| crystal | symmetry | measured | functional | volume [Å³ per atom] |
|---|---|---|---|---|
| face-centered cubic aluminum | - | volume 16.41 Å³/atom (diffraction) | r2SCAN | 15.9 |
| K2Pt | Fm-3m, cubic | - | rSCAN | 36.0 |